hcp Ag (space group P63/mmc) (-1% biaxial strain in the (0001) plane) was studied in PET-OMat-S (machine-learned potential), where its energy relative to the unstrained cell equals 1.345 meV/atom and its mean in-plane stress, positive in tension equals -1.337 GPa.
Within DFT-PBEsol, In₅Sb₄Bi (space group I4̄m2, no. 119) (remark: doubtful: it includes the strain energy of another functional's geometry) is found to have a formation energy of -0.03 eV per atom.
Within GFN1-xTB (tight binding), Ti₄C₃N (space group R3̄m, no. 166) ((0001) biaxial strain, ε = +0.75%) is found to have a volume of 9.8 Å³ per atom.
MoReB₂ (space group I4₁md, no. 109) was studied in MACE-MPA-0 (machine-learned potential) (remark: without LO-TO splitting), where its highest zone-center phonon frequency equals 650 cm⁻¹.
L12 TaIr3 (space group Pm-3m) (+1.5% biaxial strain in the (001) plane) was studied in WC, where its calculated band gap equals 0.00 eV.
Pb₂HfTiO₆ (space group P4mm, no. 99) was studied in DFT-PBEsol, where its hole mass (harmonic mean over directions) equals 0.512 m_e, its shear modulus (Hill average) equals 50.65 GPa, its Young's modulus (Hill average) equals 134.5 GPa, its energy relative to the Imm2 structure equals -6.74 meV/atom and its Poisson's ratio (Hill average) equals 0.328.
Within DFT-PBE, GeHf₂O₆ (space group C222, no. 21) is found to have a mean electron effective mass of 0.63 electron masses.
InGaAs2 (space group P3m1) (-1.5% biaxial strain in the (0001) plane, other dimensions held) was studied in r²SCANh, where its calculated smallest direct gap equals 0.400 eV. When unstrained Ga0.5In0.5As (alloy, F-43m) is measured, the band gap is 0.75 eV.
NbMoN₂ (space group P3̄m1, no. 164) (under biaxial strain of +2% in the (101̄0) plane, other dimensions fixed) was studied in LAK, where its density of states within about 0.2 eV of the Fermi level equals 0.399 states/eV per atom and its mean Fermi velocity equals 5.892 10⁵ m/s.
ordered Ta₀.₅Nb₀.₅ (space group R3̄m, no. 166) was studied in PET-OMAD-S (machine-learned potential), where its lowest optical phonon at the zone centre (negative if imaginary) equals -63.32 cm⁻¹.
A nanosheet of BiSb₃Te₆ was studied in DFT-PBEsol, where its electron affinity equals 4.52 eV.
Within PET-OMat-S (machine-learned potential), Sn₂Hg₂Se₃Te (space group Pmmm, no. 47) is found to have a formation energy of -0.21 eV per atom.
ordered Sn₀.₅Ge₀.₅Se₂ (space group I4̄, no. 82) ((001) biaxial strain, ε = +1.5%) was studied in HSE06@PBE, where its calculated band gap equals 2.21 eV.
Within DFT-PBEsol, TaSbO₅ (space group Pm, no. 6) (remark: without LO-TO splitting) is found to have a highest zone-center phonon frequency of 884 cm⁻¹.
Within DFT (LDA), CoNi₂Cu (space group C2/m, no. 12) ((001) biaxial strain, ε = -1%) is found to have a net magnetic moment of 0.67 μB per atom.
Within WC, CsSnCl₂Br (space group P4/mmm, no. 123) (under biaxial strain of +3% in the (001) plane, other dimensions fixed) is found to have a calculated band gap of 0.81 eV. As measured, unstrained CsSnCl2Br (alloy, Pm-3m) has a band gap of 2.42 eV (diffuse reflectance).